First-principles data

[r²SCAN] Ga5AlAs6 (space group P-4m2), pressure: 6 GPa: lattice parameter a = 3.917 Å, c-axis length = 16.61 Å, density = 5.377 g/cm³, average nearest-neighbour interatomic distance = 2.397 Å, average Ga-site bond length (4 nearest neighbors) = 2.398 Å
[HSE06@PBE] WSe2, free-standing 2D crystal, with the lattice vectors of WS2: electron affinity (EA) = 3.22 eV
[GGA-PBEsol] HFeS2 (space group Cmcm) (remark: doubtful): calculated band gap Eg = 0.00 eV
[rVV10] C3Si (space group P3m1): ΔHf = 0.44 eV per atom
[HSE06@PBE] Ga3PAs2 (space group Imm2), -2.25% [001] uniaxial strain: calculated band gap Eg = 1.32 eV
[HSE] MgH4O2Cl2 (space group C2/m), +1.12% shear strain between [001] and [010]: calculated band gap Eg = 6.81 eV
[Stillinger-Weber (force field)] Zn3SeTe2 (space group P3m1): V/N = 26.5 A^3/atom
[GGA-PBEsol] ZnAuInO4 (space group R3m): average DOS within approximately ±0.2 eV of the Fermi level = 0.239 states/eV per atom
[GGA-PBEsol] sphalerite ZnTe: Poisson's ratio (Voigt–Reuss–Hill average) = 0.294, speed of sound (longitudinal, polycrystalline) = 3.812 km s⁻¹, speed of sound (shear waves, polycrystal) = 2.058 km s⁻¹, Debye temperature ΘD from the average sound velocity = 226.0 K [measured: Poisson's ratio = 0.3 (isotropic average of measured elastic constants), longitudinal speed of sound = 3.8 km/s (298 K), Debye temperature = 223 K (zincblende, from elastic constants, low-temperature limit)]
[PBE+U] GdB2C2 (space group P4/mbm): magnetic moment = 1.44 μ_B/atom
[PET-OMat-S (machine-learned potential)] Li2HfMoO6 (space group R3), -0.8% biaxial strain in the (0001) plane: V/N = 11.4 A^3/atom
[rev-vdW-DF2] Pb2Sc2Se5 (space group P-3m1), ordered P-3m1 structure with 43% unlike-atom pairs: density = 6.232 g/cm³, average nearest-neighbour interatomic distance = 2.771 Å, lattice parameter a = 3.982 Å, c-axis length = 34.89 Å
[r²SCAN] Ag3Au2InSn2 (space group Pm), [001] axis strained by -2.4%, remaining dimensions unchanged: average DOS within approximately ±0.2 eV of the Fermi level = 0.307 states/eV per atom, energy relative to the unstrained structure = 3.273 meV per atom, uniaxial stress (tension positive) = -2.125 GPa
[LAK] MoSeTe, sheet, +3% uniaxial strain along a shortest lattice vector: calculated minimum direct band gap = 1.297 eV
[vdW-DF-C09] MgAg2In (space group Fm-3m), with the lattice vectors of MgAg2Cd: lowest optical phonon frequency at Γ (imaginary shown as negative) = 103.1 cm⁻¹
[GGA-PBE] ordered MoSe1.75S0.25, free-standing 2D crystal, strained -1% along both in-plane axes (remark: doubtful): electron affinity (EA) = 3.57 eV
[PET-OMAD-S (machine-learned potential)] ScGa2AlN4 (space group P-42m), +1% biaxial strain in the (001) plane, other dimensions held: energy relative to the unstrained structure = 2.769 meV per atom, mean biaxial stress (tension positive) = 3.648 GPa
[PBE+rVV10L] ScCu2 (space group I4/mmm), ε_biax = +1.6% in the (001) plane: V/N = 15.4 A^3/atom
[GGA-PBEsol] Y2AuCuSb4 (space group P-4m2): average DOS within approximately ±0.2 eV of the Fermi level = 0.299 states/eV per atom
[rVV10] ordered W0.5Mo0.5S2 (space group P-6m2): ΔHf = -0.93 eV per atom
[PBE+D3] InGaS2 (space group P-3m1), -1.5% biaxial strain in the (0001) plane: V/N = 23.8 A^3/atom
[GGA-PBEsol] Al2Cu (space group P-3m1), ε_biax = -1% in the (0001) plane: lowest optical phonon frequency at Γ (imaginary shown as negative) = 158.6 cm⁻¹
[GFN1-xTB (tight binding)] rock-salt VN: V/N = 8.3 A^3/atom [measured: volume = 8.82 Å³/atom (293 K, diffraction)]
[GGA-PBE] GaBNSb (space group P3m1), [11-20], [1-100] shear strain component = +3.6%: average DOS within approximately ±0.2 eV of the Fermi level = 0.135 states/eV per atom
[GGA-PBE] LiOsO3 (space group R-3c), biaxially strained by +3% in the (10-10) plane, cell otherwise fixed: average DOS within approximately ±0.2 eV of the Fermi level = 0.608 states/eV per atom, energy relative to the unstrained structure = 21.81 meV per atom, mean biaxial stress (tension positive) = 10.59 GPa
[GGA-PBE] ordered Zr0.5Ti0.5N (space group P4/mmm): average DOS within approximately ±0.2 eV of the Fermi level = 0.435 states/eV per atom, relative energy vs. the P3m1 polymorph = 26.44 meV per atom
[optB88-vdW] Sr2TiSnO6 (space group I4/m), ε_biax = +2.4% in the (001) plane: energy relative to the unstrained structure = 12.10 meV per atom, mean biaxial stress (tension positive) = 6.103 GPa
[GGA-PBE] Ga3PAsSb (space group P3m1), with the lattice vectors of Al3PAsSb: average nearest-neighbour interatomic distance = 2.471 Å, average Ga-site bond length (4 nearest neighbors) = 2.524 Å
[LAK] ordered KCl0.75Br0.25 (space group Pmmm), ε_biax = -1.2% in the (010) plane: electron effective mass = 0.38 m₀
[GGA-PBEsol] ordered BaS0.5Te0.5 (space group R-3m): ΔHf = -1.94 eV per atom
[GGA-PBE] NbSiC2 (space group P3m1): average DOS within approximately ±0.2 eV of the Fermi level = 0.255 states/eV per atom
[PBE+D3(BJ)] 3R-MoS2 (space group R3m), pressure: 0.5 GPa: lattice parameter a = 3.148 Å, c-axis length = 17.83 Å, density = 5.212 g/cm³, average nearest-neighbour interatomic distance = 2.397 Å, distance from molybdenum to the closest atom in its first coordination shell = 2.397 Å, d_max from Mo to its first coordination shell = 2.398 Å [measured: MoS2 (3R, R3m) at ambient pressure: density = 5.0098 g/cm³ (single crystal); MoS2 (rhombohedral, R3m) at ambient pressure: a = 3.16, c = 18.45 Å]